DFT results

Calculations on a free-standing 2D crystal of trigonal CrCl3 (#153) (2 layers) with rev-vdW-DF2 yield a cleavage energy of 0.16 J/m2.

Calculations on Nd on the Ce site (Nd_Ce) in ceria (CeO2) (#225) (1 in 8) with SevenNet-0 (machine-learned potential) yield a substitution energy of 1.97 eV.

Calculations on W on the Ta site (W_Ta) in trigonal Ta2HfC3 (#164) (1 in 8) with PBE yield a density of states within about 0.4 eV of the Fermi level of 0.296 states/eV per atom.

Calculations on a free-standing 2D crystal of GaIn5TeSe5 with PBEsol (remark: doubtful) yield an ionization energy of 5.64 eV.

Calculations on La on the Sr site (La_Sr) in orthorhombic CaSrC2As4 (#47) (1 in 4) with r²SCAN yield a substitution energy of -0.24 eV.

Calculations on Ge7C (P3m1) with PBEsol yield a density of states within about 0.4 eV of the Fermi level of 0.141 states/eV per atom.

With PBE, we obtain for the (11-20) surface of ilmenite CdSnO3 (R-3) (5.5 Å film) an electron affinity of 5.26 eV.

With PBE, we obtain for the rhombohedral NbTiC2 (11-20) surface (#166) (9.3 Å film) a density of states within about 0.2 eV of the Fermi level of 0.361 states/eV per atom.

With r2SCAN+D3(BJ), we obtain for a sheet of MnBi2Te4 (R-3m) (1 layer) a net moment of 0.71 μB/atom.

Calculations on a free-standing 2D crystal of monoclinic ordered GeS0.5Se0.5 (#11) (2 layers) with PBE yield a mean electron mass of 0.24 m_e.

Calculations on tetragonal Al2In2NaK3 (#115) with PBEsol yield a volume of 27.1 Å³/atom.

Calculations on the rhombohedral Ga2NP (11-20) surface (#160) (5.3 Å film) with PBE+D4 yield an ionization energy of 5.17 eV.

Calculations on CdZn4S4Te (R3m) with PBE yield an energy of formation of -0.63 eV/atom.

With SevenNet-0 (machine-learned potential), we obtain for a neutral vacancy on the Se sublattice (V_Se) in tetragonal ZnSe (#119) (under -1% of biaxial strain in the (001) plane, 32-atom cell, Se-rich) a defect formation energy of 3.56 eV.

With PBEsol, we obtain for the (11-20) surface of Co2PBr (P-6m2) (9.8 Å film) a work function of 4.93 eV.

In the lab, the (110) surface of GaP (F-43m) shows an ionisation energy of 6.01 eV ((110) face). With RPBE, we obtain for the (110) surface of zinc-blende GaP (F-43m) (3.8 Å film) an ionization energy of 5.61 eV.